DFT results

Formula & Space group & System & Functional & Remark & Result & expt. \\
\hline
orthorhombic PdCoFe$_{2}$ & Cmmm & - & TPSS & - & near-Fermi-level density of states (DOS, window half-width ≈ 0.2 eV) 0.816 states/eV per atom; average electron speed at the Fermi level 3.166 10⁵ m/s; spin polarisation near the Fermi level -66.45 %; largest on-site spin moment 2.727 Bohr magnetons & - \\
tetragonal ZnSn$_{2}$CaO$_{4}$ & P4mm & - & DFT-r2SCAN & - & hole eff. mass (directional harmonic avg.) 0.938 m0 & - \\
monoclinic InScY$_{2}$N$_{4}$ & P2/m & - & DFT-PBEsol & - & hole eff. mass (directional harmonic avg.) 0.396 m0; G$_{VRH}$ 110.6 GPa; Young's modulus (Voigt–Reuss–Hill average) 275.2 GPa; isotropic Poisson ratio (VRH) 0.245; longitudinal sound speed in the polycrystalline material 7.240 km/s & - \\
tetragonal Ga$_{2}$CrSc & P4/mmm & - & MACE-MPA-0 (machine-learned potential) & not the ground state & G$_{VRH}$ 40.35 GPa; Young's modulus (Voigt–Reuss–Hill average) 102.7 GPa; isotropic Poisson ratio (VRH) 0.272; longitudinal sound speed in the polycrystalline material 4.667 km/s; transverse wave speed c$_{T}$ in a polycrystalline solid 2.611 km/s; θ$_{D}$ from the mean sound velocity 339.3 K & - \\
trigonal WMoSe$_{4}$ & P$\bar{3}$m1 & -1.2% uniaxial strain along [11-20] & PBE+D3(BJ) & - & unit-cell parameter a 3.275 Å; lattice parameter c 25.57 Å; density ρ 8.391 g/cc; ⟨d$_{NN}$⟩ 2.526 Å; smallest first-neighbour distance of selenium 2.522 Å; longest Se–X distance (X = first-shell neighbor) 2.539 Å & - \\
Ag3NbS2Te2 & Cmm2 & - & PET-OMat-S (machine-learned potential) & - & lowest ω$_{opt}$(Γ) (< 0 if imaginary) 22.54 cm⁻¹ & - \\
monoclinic Pb$_{5}$Si$_{6}$ & C2/c & at 6 GPa & DFT-PBEsol & - & volume per atom 21.6 Å³ per atom & - \\
niobium indium carbide MAX phase & - & - & optB88-vdW & - & near-Fermi-level density of states (DOS, window half-width ≈ 0.2 eV) 0.447 states/eV per atom & - \\
trigonal Ta$_{5}$VC$_{6}$ & P$\bar{3}$m1 & - & PET-OMAD-S (machine-learned potential) & - & elastic stiffness coefficient c$_{44}$ 213.2 GPa; isotropic Poisson ratio (VRH) 0.270; longitudinal sound speed in the polycrystalline material 6.222 km/s; transverse wave speed c$_{T}$ in a polycrystalline solid 3.495 km/s; θ$_{D}$ from the mean sound velocity 527.4 K & - \\
rutile stannic oxide & P4$_{2}$/mnm & -3% uniaxial strain along [001] & HSE06@PBE & - & computed VBM–CBM gap 2.93 eV & unstrained SnO2 (P42/mnm): band gap 3.5 eV (approximate) \\
ScGaO3 & I4/mcm & - & SevenNet-l3i5 (machine-learned potential) & - & volume per atom 10.6 Å³ per atom & - \\
Re$_{3}$Te$_{2}$Se$_{2}$Br & - & sheet & HSE06@PBE & - & conduction band minimum below the vacuum level 4.75 eV & - \\
orthorhombic Zr$_{2}$PbBaO$_{6}$ & Pmm2 & - & DFT-PBEsol & - & volume per atom 14.5 Å³ per atom & - \\
cubic Ge$_{5}$SiN$_{8}$ & F$\bar{4}$3m & +4.5% uniaxial strain along [111] & DFT-PBEsol & - & computed VBM–CBM gap 1.57 eV & - \\
tetragonal ZnMgF$_{4}$ & I4$_{1}$/amd & at 2.5 GPa & DFT-PBE & - & computed direct gap E$_{g}$,dir 4.465 eV & - \\
tetragonal AlMn$_{2}$ScAs & I4mm & spins alternating (100) planes & DFT-PBEsol & - & density ρ 5.556 g/cc; ⟨d$_{NN}$⟩ 2.500 Å & - \\
orthorhombic AgRb$_{2}$Sb & Cmcm & - & DFT (LDA) & - & conduction-band effective mass 0.25 m0 & - \\
hexagonal NbTaZr$_{2}$N$_{4}$ & P$\bar{6}$m2 & +0.75% biaxial strain in the (11-20) plane & PET-OMat-S (machine-learned potential) & - & E$_{strained}$ − E$_{unstrained}$ 2.143 meV atom⁻¹; half-trace of the in-plane stress tensor (compression negative) 3.977 GPa & - \\
La2TiN2S2 & P-6m2 & - & DFT-r2SCAN & - & volume per atom 19.1 Å³ per atom & - \\
rhombohedral LiF$_{2}$H & R$\bar{3}$m & -2% biaxial strain in the (0001) plane & PBE0@PBE & - & computed direct gap E$_{g}$,dir 11.35 eV & - \\
trigonal Zn$_{2}$CdSeTe$_{2}$ & P3m1 & - & DFT-r2SCAN & - & volume per atom 28.7 Å³ per atom & - \\
orthorhombic HZO (HfZrO$_{4}$) & Pmmn & - & DFT-r2SCAN & - & longest O–X distance (X = first-shell neighbor) 2.070 Å & - \\
GeBi3SbTe7 & P3m1 & +2.4% biaxial strain in the (0001) plane & HSE06@PBE & - & computed VBM–CBM gap 0.62 eV & - \\
wurtzite gallium(III) arsenide & P6$_{3}$mc & - & HSEsol & doubtful: the result may owe much to the strain of another method's geometry & computed VBM–CBM gap 0.92 eV & GaAs (F-43m): band gap 1.35 eV (direct) \\
tetragonal TiZrHf$_{2}$O$_{8}$ & P$\bar{4}$m2 & +0.8% biaxial strain in the (001) plane & revPBE & - & computed VBM–CBM gap 2.22 eV & - \\
trigonal PbGeCO & P3m1 & - & rev-vdW-DF2 & - & formation energy from the elements -0.10 eV atom⁻¹ & - \\
alpha-lithium metaaluminate & - & +1% biaxial strain in the (11-20) plane, other dimensions held & HSE06@PBE & - & computed direct gap E$_{g}$,dir 8.572 eV & - \\
monoclinic AlGaP$_{2}$ & Cm & -2.25% uniaxial strain along [010] & SevenNet-0 (machine-learned potential) & - & volume per atom 20.7 Å³ per atom & - \\
monoclinic Ge$_{4}$Se$_{3}$Te & Pm & - & vdW-DF-cx & - & computed direct gap E$_{g}$,dir 0.674 eV & - \\
γ-TiAl & P4/mmm & - & vdW-DF-cx & - & volume per atom 16.1 Å³ per atom & - \\
cubic lutetium pyrosilicate (Lu$_{2}$Si$_{2}$O$_{7}$) & Fd$\bar{3}$m & - & DFT-PBEsol & - & hole eff. mass (directional harmonic avg.) 1.317 m0; G$_{VRH}$ 146.3 GPa; Young's modulus (Voigt–Reuss–Hill average) 365.8 GPa; elastic stiffness coefficient c$_{11}$ 455.9 GPa; elastic stiffness coefficient c$_{12}$ 138.7 GPa & Lu2Si2O7 (beta (type C), C2/m): Young's modulus 198 GPa (ceramic, 300 K, nanoindentation) \\
trigonal Zn$_{4}$S$_{3}$Se & P3m1 & - & PET-OMat-S (machine-learned potential) & - & volume per atom 21.0 Å³ per atom & - \\